DFT-PBEsol gives Pb2FeTaO6 (Fm-3m) (spins ferromagnetic) (remark: doubtful) a mean atomic volume of 11.8 Å^3/atom.

rigid-ion Morse (force field) predicts that Li2O (lithia) (Fm-3m) (under 3 GPa) has a mean atomic volume of 8.1 Å^3/atom. Measurements on Li2O (Fm-3m) at ambient pressure find a volume of 8.23 Å³/atom (diffraction).

RPBE+U predicts that wurtzite zinc(II) selenide (P6_3mc) has a mean atomic volume of 23.8 Å^3/atom. In experiments on it, the volume is 22.39 Å³/atom (diffraction).

DFT-r2SCAN gives cubic perovskite YAlO3 (Pm-3m) (at 7.5 GPa) a mean atomic volume of 9.7 Å^3/atom. In the lab, YAlO3 (P63/mmc) at ambient pressure shows a volume of 12.34 Å³/atom (diffraction).

DFT-PBEsol predicts that Sr2SnTiO6 (Fm-3m) has a mean atomic volume of 12.6 Å^3/atom.

DFT-PBEsol gives Ge3Si3N8 (R3) (+0.75% uniaxial strain along [0001]) a mean atomic volume of 10.5 Å^3/atom.

vdW-DF-cx gives Ag5CdSn2 (Pmm2) a mean atomic volume of 19.0 Å^3/atom.

rev-vdW-DF2 predicts that WMoS2Se2 (P3m1) (-1.2% biaxial strain in the (0001) plane) has a mean atomic volume of 19.0 Å^3/atom.

DFT-r2SCAN predicts that Y3TlP4 (Pm-3m) has a mean atomic volume of 23.2 Å^3/atom.

DFT-PBE gives RuNi3Si2 (P-3m1) a mean atomic volume of 11.6 Å^3/atom.

MACE-MPA-0 (machine-learned potential) predicts that Co4HfNbSi4 (Cmmm) (+1.6% biaxial strain in the (010) plane) has a mean atomic volume of 13.2 Å^3/atom.

PET-OMat-S (machine-learned potential) gives cesium hexaiodostannate double perovskite (under uniaxial strain of -2.25% in the [111] direction) a mean atomic volume of 48.3 Å^3/atom. Experiment gives unstrained Cs2SnI6 (Fm-3m) a volume of 43.67 Å³/atom (293 K, diffraction).

DFT-PBE gives Au2CuInSn4 (Pmn2_1) (under 0.5 GPa) a mean atomic volume of 24.4 Å^3/atom.

DFT (LDA) gives Pb2SnTiS6 (Pm) a mean atomic volume of 24.0 Å^3/atom.

PBE+D3(BJ) predicts that Mo2Se3Te (Pmm2) has a mean atomic volume of 20.9 Å^3/atom.

PET-OMat-S (machine-learned potential) gives GaAl3B2As6 (Cm) ((001) biaxial strain, ε = -1.5%) a mean atomic volume of 19.7 Å^3/atom.